Ga2O3 (gallia) in R-3
functional: LDA
ΔH_f: -2.11 eV per atom
lab value: Ga2O3 (C2/m): formation enthalpy -1089 kJ/mol (298 K, Kubaschewski thermochemical tables)

Sr2ZrPbO6 in P4/mmm
functional: MACE-MPA-0 (machine-learned potential)
ΔH_f: -2.56 eV per atom

Co3BN3 in P4/mmm
functional: r2SCAN
remark: not the ground state; doubtful: it includes the strain energy of another functional's geometry
ΔH_f: 0.27 eV per atom

Ni2GeSi in P21/m
functional: PBEsol
ΔH_f: -0.43 eV per atom

Mg2Ti3NiC in Fd-3m
functional: PBE
ΔH_f: -0.21 eV per atom

zinc-blende aluminium antimonide
functional: WC
ΔH_f: -0.14 eV per atom
lab value: formation enthalpy -50.4 kJ/mol

CdZnBr4 in P2/m
functional: rev-vdW-DF2
ΔH_f: -1.06 eV per atom

CuZr in Pm-3m
functional: LAK
remark: doubtful: it includes the strain energy of another functional's geometry
ΔH_f: -0.04 eV per atom

LuIn2Ga in P4/mmm
functional: revTPSS
remark: doubtful: it includes the strain energy of another functional's geometry
ΔH_f: -0.43 eV per atom

NaFeCrF6 in P1
functional: PBE+U
ΔH_f: -2.92 eV per atom

GdYTe2 in P-6m2
functional: PBEsol
ΔH_f: -1.40 eV per atom

SnPtS4 in C2/m
functional: PBE+D3(BJ)
ΔH_f: -0.50 eV per atom

La2MnZn4Pb in Cmcm
functional: PBE
ΔH_f: -0.29 eV per atom

YB12 (yttrium dodecaboride) in Fm-3m
functional: PBEsol
ΔH_f: -0.26 eV per atom

L10 MnGa
functional: PET-OMat-S (machine-learned potential)
ΔH_f: -0.15 eV per atom

Na2Br3 in R-3c
functional: PET-MAD-S 1.6 (machine-learned potential)
ΔH_f: -1.33 eV per atom

PbSc2TiO6 in R32
functional: MACE-MPA-0 (machine-learned potential)
ΔH_f: -2.82 eV per atom

MgPbZn4S6 in R3m
functional: PBEsol
ΔH_f: -0.76 eV per atom

GePbCSn in Pmm2
functional: r2SCAN
remark: doubtful: it relaxed to a cell whose proportions differ from the given one's by over 8%
ΔH_f: 0.78 eV per atom

MgCd2S2Se in P3m1
functional: optB88-vdW
remark: doubtful: it includes the strain energy of another functional's geometry
ΔH_f: -0.99 eV per atom

GaAl2P2N in P3m1
functional: PBE
ΔH_f: -0.56 eV per atom

CsLa2CAs in P4mm
functional: PBE
ΔH_f: -0.27 eV per atom

Sn3Si3N8 in R3
functional: r2SCAN
remark: doubtful
ΔH_f: -0.37 eV per atom

InAlAsP in Pmm2
functional: PBE
remark: doubtful: it includes the strain energy of another functional's geometry
ΔH_f: -0.38 eV per atom